DFT results

compound & symmetry & case & method & remark & result \\
\hline
Fe5 Ti1(100) & F-43m & - & DFT (r2SCAN) & - & surface energy 2.59 J/m^2 \\
Ti4TaC5 & I4/m & - & DFT (r2SCAN) & - & theoretical VBM–CBM gap 0.00 eV \\
Rh1 Sm1 Zn1(210) & Pnma & - & DFT (r2SCAN) & - & E_ads of H2O (r2SCAN) -0.82 eV; E_ads of NH3 (r2SCAN) -0.93 eV; E_ads(H2O) − E_ads(NH3) (r2SCAN) 0.112 eV \\
HfNbC & Pnma & - & DFT (r2SCAN) & - & formation energy from the elements -0.64 eV per atom \\
half-Heusler NbRuSb & F-43m & - & HSE06 with spin-orbit coupling where it matters, at 300 K & - & hole density-of-states effective mass (HSE06) 2.03 m_e \\
Ti4SnSi7 & P-1 & - & DFT (r2SCAN) & - & B_0 124 GPa \\
ordered In0.75Al0.25As & P-43m & Na_i center & a hydrogen-like model (on r²SCAN+rVV10's band mass) & a hydrogen-like estimate & donor level below the CBM 0.01 eV; deepest defect level measured from the nearest band edge 0.01 eV \\
Ga2 Mg1 N4 Si1 & I-42m & - & a hybrid's calculation of manganese's light (HSE06 ΔSCF on r²SCAN+U's structure, scaled to measurement) & - & Mn²⁺ emission energy 1.88 eV \\
Hf3 La4 O12 & R-3 & - & DFT (r2SCAN) & - & shear modulus μ 81 GPa; Young's modulus 206 GPa \\
N4 Ta1 Ti4 & I4/m & - & r²SCAN+rVV10 & - & B_0 276 GPa \\
AgGaTeSe & Cc & neutral Ag vacancy & r²SCAN+rVV10 & - & net moment change per monovacancy (ΔM_vac) 0.00 μ_B \\
As1 Ga3 Se1 Te2 & Cm & neutral V_Se center, in the selenium-rich limit & r²SCAN+rVV10 & - & formation enthalpy 1.77 eV \\
SrAl2O4 & P6322 & - & DFT (r2SCAN) & - & magnetic moment 0.00 μ_B/atom \\
O1 Zr3 & R-3c & temperature: 1200 & PET-MAD, by classical dynamics at 300 K & - & α_L(300 K) from MD with a universal MLIP 8.9 10⁻⁶/K \\
P6 Ta5(10-13) & P6_3/mcm & - & DFT (r2SCAN) & - & surface energy 1.10 J/m^2 \\
Al4 Co1 Cu3 & P4/mmm & - & DFT (r2SCAN) & - & shear modulus μ 72 GPa; Young's modulus 186 GPa \\